{"formula": "tetragonal ThAl4C4", "sg": "No. 87", "xc": "DFT (r2SCAN)", "remark": "has imaginary modes; without LO-TO splitting", "highest zone-center phonon [cm-1]": 811}
{"formula": "tetragonal AgGaSnS4", "sg": "No. 82", "xc": "r2SCAN+rVV10", "remark": "without LO-TO splitting", "highest zone-center phonon [cm-1]": 358}
{"formula": "monoclinic Pb2PdBr6", "sg": "No. 14", "xc": "r2SCAN+rVV10", "remark": "without LO-TO splitting", "highest zone-center phonon [cm-1]": 247}
{"formula": "orthorhombic Hf(SO4)2", "sg": "No. 62", "xc": "DFT (r2SCAN)", "remark": "without LO-TO splitting", "highest zone-center phonon [cm-1]": 1363}
{"formula": "triclinic CaCo3(CO3)4", "sg": "No. 1", "xc": "r2SCAN+U", "remark": "without LO-TO splitting", "highest zone-center phonon [cm-1]": 1491}
{"formula": "cubic CaSiO3 perovskite", "xc": "DFT (r2SCAN)", "remark": "without LO-TO splitting", "highest zone-center phonon [cm-1]": 738}
{"formula": "rhombohedral Ba2La2NiTe2O12", "sg": "No. 148", "xc": "r2SCAN+U", "remark": "without LO-TO splitting", "highest zone-center phonon [cm-1]": 720}
{"formula": "monoclinic CuIn5S8", "sg": "No. 5", "xc": "DFT (r2SCAN)", "remark": "without LO-TO splitting", "highest zone-center phonon [cm-1]": 337, "experimental value": "CuIn5S8 (thiospinel, F-43m): highest zone-centre phonon 360 cm⁻¹ (film, 300 K, Raman)"}
{"formula": "Hf2Se3S3", "sg": "Pm", "xc": "r2SCAN+rVV10", "remark": "without LO-TO splitting", "highest zone-center phonon [cm-1]": 522}
{"formula": "monoclinic AgVO(AsO4)", "sg": "No. 15", "xc": "r2SCAN+U", "remark": "has imaginary modes; without LO-TO splitting", "highest zone-center phonon [cm-1]": 884}
{"formula": "triclinic HfTiO4", "sg": "No. 2", "xc": "DFT (r2SCAN)", "remark": "without LO-TO splitting", "highest zone-center phonon [cm-1]": 799}
{"formula": "Ba4Ru3O10", "sg": "Cmce", "xc": "DFT (r2SCAN)", "remark": "without LO-TO splitting", "highest zone-center phonon [cm-1]": 705}
{"formula": "trigonal BaSnV2O8", "sg": "No. 147", "xc": "DFT (r2SCAN)", "remark": "without LO-TO splitting", "highest zone-center phonon [cm-1]": 965}
{"formula": "tetragonal BaSeS2", "sg": "No. 113", "xc": "r2SCAN+rVV10", "remark": "without LO-TO splitting", "highest zone-center phonon [cm-1]": 365}
{"formula": "cubic CaCu3Ga2Ta2O12", "sg": "No. 201", "xc": "DFT (r2SCAN)", "remark": "without LO-TO splitting", "highest zone-center phonon [cm-1]": 794}
{"formula": "orthorhombic B3N3H3Br3", "sg": "No. 62", "xc": "r2SCAN+rVV10", "remark": "without LO-TO splitting", "highest zone-center phonon [cm-1]": 3537}
{"formula": "bromopyromorphite (Pb5(PO4)3Br)", "xc": "DFT (r2SCAN)", "remark": "has imaginary modes; without LO-TO splitting", "highest zone-center phonon [cm-1]": 1089}
{"formula": "trigonal Ca3Al3NbSi2O14", "sg": "No. 150", "xc": "DFT (r2SCAN)", "remark": "without LO-TO splitting", "highest zone-center phonon [cm-1]": 999}
{"formula": "monoclinic BaLa2BeO5", "sg": "No. 14", "xc": "DFT (r2SCAN)", "remark": "without LO-TO splitting", "highest zone-center phonon [cm-1]": 770}
{"formula": "tetragonal InAlTe2", "sg": "No. 140", "xc": "r2SCAN+rVV10", "remark": "has imaginary modes; without LO-TO splitting", "highest zone-center phonon [cm-1]": 343}
{"formula": "monoclinic Zn3V2O8", "sg": "No. 15", "xc": "DFT (r2SCAN)", "remark": "without LO-TO splitting", "highest zone-center phonon [cm-1]": 927}
{"formula": "melanothallite (Cu2OCl2)", "xc": "DFT (r2SCAN)", "remark": "without LO-TO splitting", "highest zone-center phonon [cm-1]": 560}
{"formula": "triclinic CsBi2Br7", "sg": "No. 2", "xc": "r2SCAN+rVV10", "remark": "without LO-TO splitting", "highest zone-center phonon [cm-1]": 194}
{"formula": "trigonal Li2HfF6", "sg": "No. 162", "xc": "DFT (r2SCAN)", "remark": "without LO-TO splitting", "highest zone-center phonon [cm-1]": 591}